Calculated properties

DD-RSH-CAM with spin-orbit coupling gives In2CaP2 [P63/mmc, #194] a calculated energy by which the lowest direct gap exceeds the band gap with the DD-RSH-CAM functional of 0.08 eV.

r2SCANh gives CuBiTe2 [P3m1, #156] a cell volume per atom of 29.6 Å^3/atom.

G0W0 with spin-orbit coupling gives Al5As3Se3 [Cm] a calculated band-gap energy of 2.65 eV.

G0W0@r2SCAN (with r2SCAN's spin-orbit coupling added) predicts that ordered Mg0.4Cd0.6Se [I-4m2, #119] has a calculated smallest direct gap from G0W0 with spin-orbit coupling of 2.58 eV and a calculated ΔE_g (direct minus fundamental, SOC-corrected G0W0) of 0.00 eV.

r2SCAN+U+rVV10 predicts that V2MnO5 [Cmcm, #63] has a net spin moment of 0.00 μB per atom.

HSE06 gives TiSrN2 [P4/nmm, #129] a calculated band-gap energy of 1.99 eV. As measured, it has a band gap of 1.63 eV (polycrystal, optical absorption edge).

r2SCAN+U+rVV10 predicts that haydeeite (Cu3MgO6H6Cl2) has a cell volume per atom of 10.6 Å^3/atom. Experimentally, it has a volume of 10.88 Å³/atom (293 K, diffraction).

r²SCAN gives a (101) slab of tricobalt phosphide [I-4, #82] a surface energy per unit area of 1.85 J/m².

r²SCAN predicts that a (100) slab of Cu3Pd4Si [I4/mmm, #139] (remark: on (100), nearest to Pd and Si, at a higher saddle than the lowest, with the bond at 1.22 Å) has a CO2 dissociation TS energy (r2SCAN) of 0.68 eV.

r²SCAN predicts that SnGaO2 [R-3m, #166] has a ρ_calc of 6.87 g/cm³, a formation energy ΔE_cp relative to the most competing phases of 124 meV/atom, a cohesive energy (E_coh) of 4.43 eV atom⁻¹ and a D(E_F) of 0.10 per eV per atom.

r²SCAN predicts that CdSb2Se4 [C2/m, #12] has a ρ_calc of 5.19 g/cm³, a formation energy ΔE_cp relative to the most competing phases of 20 meV/atom and a cohesive energy (E_coh) of 2.72 eV atom⁻¹.

r²SCAN gives AgPt2 [P-3m1, #164] a calculated band-gap energy of 0.00 eV.

r2SCAN+rVV10, against HSE06's band edges predicts that the point defect As_Se in ScRbSe2 [R-3m, #166] has a deepest defect transition level, from the nearer of the VBM and CBM of 0.75 eV and a depth of the impurity acceptor level above the top of the valence band of 0.75 eV.

r²SCAN gives ZnCa2As2 [Cmc21, #36] a bulk elastic modulus of 52 GPa.

r2SCAN+rVV10 predicts that GaNiZr [P-62m, #189] has a cell volume per atom of 15.4 Å^3/atom.

r²SCAN gives a (01-15) slab of Ni9Mg2Pr [R-3m, #166] a surface energy per unit area of 1.83 J/m².

r²SCAN predicts that a (112) slab of Fe3Mn2Ge [I41/amd, #141] has a surface energy per unit area of 1.85 J/m².

r²SCAN predicts that SrCdAl3 [I4mm] has a net spin moment of 0.00 μB per atom.

rev-vdW-DF2 predicts that CuSr [P63/mmc, #194] has a barrier height for layer gliding of 1.61 meV/Å^2 and an interlayer slip barrier (harder-to-shear interface if there are two) of 1.61 meV/Å^2.

r²SCAN predicts that GaCuGeTe4 [I-4, #82] has a bulk elastic modulus of 36 GPa.

PBEsol predicts that C49 titanium disilicide has a ρ_calc of 4.14 g/cm³, a formation energy ΔE_cp relative to the most competing phases of -103 meV/atom and a D(E_F) of 0.26 per eV per atom. Experimentally, it has a density of 3.9 g/cm³ (C49).

HSE06 (on a learned potential's structures, which DFT didn't relax again where its forces were small, with any size correction from that potential's own relaxations, and in HSE06's lattice) predicts that CrGeSbO6 [P42nm, #102] (ion: Li, by: interstitial, directions: 1) has a lithium interstitial migration energy along the most favorable pathway (HSE06) of 0.65 eV.

r²SCAN gives a (100) slab of Ga3Cu2K [Cmcm, #63] a r2SCAN molecular adsorption energy of NH3 of -0.46 eV.

BEEF-vdW against the same mixture relaxed again predicts that Zr6ScN8 [Fm-3m, #225] (compare: mixture) has a reaction energy for formation from competing phases with the BEEF-vdW functional of 23 meV/atom.